DFT results

| formula | symmetry | system | expt. | method | remark | highest phonon wavenumber at q = 0 (without LO–TO splitting) [cm⁻¹] |
|---|---|---|---|---|---|---|
| AuCd2GaTe4 | I-42m | - | - | r²SCAN | without LO-TO splitting | 192 |
| 10H-zinc monosulfide | - | -2.4% biaxial strain in the (0001) plane | unstrained ZnS (F-43m): highest zone-centre phonon = 277 cm⁻¹ (Raman scattering at room temperature) | r²SCAN | without LO-TO splitting | 354 |
| PdRuF6 | R-3 | - | - | r²SCAN | without LO-TO splitting | 579 |
| Ba4PCl5 | Immm | - | - | PBEsol | without LO-TO splitting | 220 |